| Compound | Symmetry | Case | Theory | Remark | Result | measured |
|---|---|---|---|---|---|---|
| ordered SrHf0.5Ti0.5O3 | Amm2 | +1.5% isotropic strain within the (001) plane | vdW-DF-cx | doubtful | directional harmonic mean hole mass ⟨1/mh*⟩⁻¹ 1.354 mₑ | - |
| CdS | P63/mmc | +1% uniaxial strain parallel to [11-20] | MACE-MPA-0+D3(BJ) (machine-learned potential) | - | V/N 20 Å3/atom | unstrained CdS (F-43m): volume = 24.81 Å³/atom (diffraction) |